Computed values

Crystal; Symmetry; System; observed; Functional; Remark; Computed least direct gap [eV]
hexagonal LaBr3; P63/m; -; band gap 5.9 eV; r2SCANh; -; 4.56
orthorhombic Se2Si; Ibam; geometry: r2SCAN-rVV10; -; CAM-B3LYP; -; 5.67
AgInTe2; I-42d; -; smallest direct gap 1.12 eV (300 K, absorption); PBE0; -; 1.58
CdCr2Se4 spinel; -; -; band gap 1.3 eV (300 K); r2SCAN+D3; D3 may have made this false; 1.04
BaSm2ZnO5; Pnma; -; -; hybrid DFT (HSE06); 4f levels left out; 4.58
KSbSe2; P-1; -; -; HSE06, corrected for spin-orbit coupling; -; 1.91
orthorhombic PdSe2; -; geometry: r2SCAN-rVV10; -; HISS; -; 1.55
orthorhombic GeSe; -; -; smallest direct gap 1.21 eV (orthorhombic layered, 300 K, photoreflectance); LAK; -; 1.47
CsLu7S11; Cmce; -; -; vdW-DF-cx; -; 1.81
CsLaP4O12; P21; -; -; optB86b-vdW; -; 5.27
β-CN2Sr; R-3m; -; -; B3LYP; -; 5.58
tetragonal AuCsI3 perovskite; -; geometry: r2SCAN-rVV10; band gap 1.06 eV (powder, optical absorption edge); TASK; -; 0.65
chalcopyrite AlCuSe2; -; -; band gap 2.65 eV (chalcopyrite, 110 K, direct); BEEF-vdW; -; 0.93
Sm2O3; C2/m; -; Sm2O3 (B-form, C2/m): optical gap 5.04 eV (film, 298 K, UV absorption edge); r2SCAN0; 4f levels left out; 6.50
rutile F2Mg; -; r2SCAN-optimized structure; optical gap 11.8 eV (single crystal, approximate one-photon absorption edge); PBE0; -; 10.24
Ga2S5Sn2; Pna21; r2SCAN-optimized structure; -; evGW0; -; 2.82